DFT results

Ba$_{3}$Si$_{6}$N$_{2}$O$_{12}$ in P-3, trigonal / PBEsol / volume: 13.7 Å³/atom
Mg$_{3}$SeO$_{6}$ in R-3, rhombohedral / PBEsol / volume: 10.3 Å³/atom
hcp Li in P63/mmc / r²SCAN / volume: 21.0 Å³/atom [expt.: volume 21.34 Å³/atom (78 K, diffraction)]
CsRbKCrF$_{6}$ in F-43m, cubic / PBEsol+U / volume: 17.6 Å³/atom
Cd$_{6}$S$_{4}$TeSe in C222, orthorhombic / r²SCAN / volume: 27.4 Å³/atom
La$_{2}$Pt$_{3}$AuSi$_{4}$ in Amm2, orthorhombic / PBEsol / volume: 18.6 Å³/atom
CdZnTe$_{2}$ in P-4m2, tetragonal / RPBE / volume: 34.8 Å³/atom
EuPtGa3 in Fmm2 / PBEsol / volume: 19.3 Å³/atom
rutile tungsten(IV) oxide / PBE / volume: 11.2 Å³/atom [expt.: WO2 (P21/c): volume 11.09 Å³/atom (diffraction)]
W$_{2}$Te$_{3}$S in Cm, monoclinic / rev-vdW-DF2 / volume: 24.2 Å³/atom
Hf$_{5}$N$_{5}$S$_{2}$ in C2/m, monoclinic / r²SCAN / volume: 14.2 Å³/atom
HfIr3Co3As4 in Amm2 / PBE / volume: 14.5 Å³/atom
yttrium sesquioxide in R-3c, rhombohedral / SevenNet-l3i5 (machine-learned potential) / volume: 15.0 Å³/atom [expt.: Y2O3 (Ia-3): volume 14.87 Å³/atom (diffraction)]
nickel in I4/mmm, tetragonal / PBE / volume: 10.9 Å³/atom [expt.: Ni (Fm-3m): volume 10.94 Å³/atom (diffraction)]
yttrium monochloride in R-3m, rhombohedral / LDA / volume: 25.4 Å³/atom
Ga$_{2}$AlAs$_{3}$ in Cmc2$_{1}$, orthorhombic / r²SCAN / volume: 22.8 Å³/atom